Calculations on Cs2PoI6 in I4/m (+4.5% biaxial strain in the (001) plane, other dimensions held) with HSE06 yield a calculated E_g (direct) of 2.483 eV. Calculations on cesium magnesium silver sulfide (CsMgAgS₂) in Cmme ((010) biaxial strain, ε = -3%) with r2SCAN yield a calculated E_g (direct) of 2.597 eV. Calculations on YInO3 in Pna21 (on the lattice of BiInO3) with PBEsol0 yield a calculated E_g (direct) of 4.247 eV. When unstrained GaSe (P63/mmc) is measured, the smallest direct gap is 1.97 eV (powder, diffuse reflectance). With HSE06+D3, we obtain for 2H beta-GaSe (under uniaxial strain of -0.75% in the [11̄00] direction) a calculated E_g (direct) of 2.020 eV, a strain energy of 0.566 meV per atom and a uniaxial tensile stress (negative in compression) of -0.758 GPa.